Computed values

Formula & Space group & Case & Functional & Remark & Result & measured \\
\hline
CdZn3O4 & #156 & - & HSE06@PBE & - & calculated smallest direct gap 1.730 eV & CdZn3O4 (alloy, P63mc): band gap 2.46 eV (film, near-band-edge luminescence) \\
niobium nitride & #225 & - & PET-OMat-S (machine-learned potential) & - & formation energy -0.9 eV/atom & NbN (hexagonal): formation enthalpy -55.9 kcal/mol (298 K) \\
wurtzite gallium arsenide & - & +1.5% uniaxial deformation along [0001], cell otherwise fixed & bond-order (force field) & - & lowest optical phonon at the zone centre (negative if imaginary) 93.67 cm⁻¹ & - \\
silicon carbide & #8 & uniaxially strained by -0.8% along [010] & Tersoff (force field) & doubtful: it relaxed to a cell whose proportions differ from the given one's by over 8% & energy relative to the unstrained cell 0.524 meV/atom; uniaxial stress, positive in tension -1.920 GPa & - \\
Sc3InN4 & #166 & - & GGA-PBE & - & lattice constant a 3.234 Å; lattice constant c 31.39 Å; density 5.354 g/cm³; mean distance to the nearest neighbour 2.266 Å; shortest distance from In to its first shell of neighbours 2.327 Å; longest distance from In to its first shell of neighbours 2.327 Å & - \\
Pb2SeTe & #123 & uniaxially strained by +0.75% along [110] & PET-OMAD-S (machine-learned potential) & without LO-TO splitting & highest zone-center phonon 83 cm-1 & - \\
HfTi3O8 & #8 & +1.2% (001) biaxial strain & HSE & - & calculated band gap 3.4 eV & - \\
SbTaS4 & Cm & - & PBE+D3(BJ) & - & formation energy -0.6 eV/atom & - \\
hcp thallium & - & - & GGA-PBE & - & density of states within about 0.2 eV of the Fermi level 0.462 states/eV per atom; mean Fermi velocity 10.53 10⁵ m/s; Drude plasma energy (mean over directions) 7.212 eV; Drude plasma energy (in the basal plane) 6.693 eV; Drude plasma energy (along c) 8.151 eV; resistivity times mean free path, ρλ (mean over directions) 11.62 10⁻¹⁶ Ω m² & - \\
In3Sb3SeTe8 & #8 & (001) biaxial strain, ε∥ = +1.6%, ε⊥ = 0 & PET-OMat-S+D3(BJ) (machine-learned potential) & - & energy relative to the unstrained cell 4.638 meV/atom; mean in-plane stress, positive in tension 1.472 GPa & - \\
dhcp aluminum & #194 & initial structure: P63/mmc & EAM (force field) & - & elastic constant C44 18.96 GPa; Poisson's ratio (Hill average) 0.339; longitudinal speed of sound in a polycrystal 6.292 km/s; transverse speed of sound in a polycrystal 3.106 km/s; elastic Debye temperature 406.8 K & Al (Fm-3m): Poisson's ratio 0.33 (>99.5% pure), longitudinal speed of sound 6260 m/s (from measured elastic properties); Al (fcc, Fm-3m): Debye temperature 390 K (calorimetric, approximate); Al (phase not stated): transverse speed of sound 3.13 km/s (isotropic average) \\
Rb2Na2PBr & #99 & - & PET-MAD-S 1.6 (machine-learned potential) & - & shear modulus (Hill average) 9.21 GPa; Young's modulus (Hill average) 23.35 GPa; elastic constant C11 38.33 GPa; elastic constant C12 0.02 GPa; elastic constant C13 12.12 GPa; elastic constant C33 25.58 GPa & - \\
MoSi2-type Ti2Pd & #139 & - & GGA-PBE & - & density 6.926 g/cm³; mean distance to the nearest neighbour 2.747 Å; lattice constant a 3.121 Å; lattice constant c 9.950 Å; mean distance from the Ti site to its 14 nearest neighbours 2.946 Å & a = 3.096, c = 10.104 Å (C11b) \\
GeSc2Te4 & - & 2D slab & GGA-PBE & - & ionization potential 5.4 eV & - \\
InAlO3 & R3c & - & r²SCAN & - & electron effective mass 0.30 m_e & - \\
potassium strontium vanadate & #62 & -3% (100) biaxial strain & PET-OMAD-S (machine-learned potential) & - & volume 15 Å³/atom & unstrained KSrVO4 (Pnma): volume 15.30 Å³/atom (diffraction) \\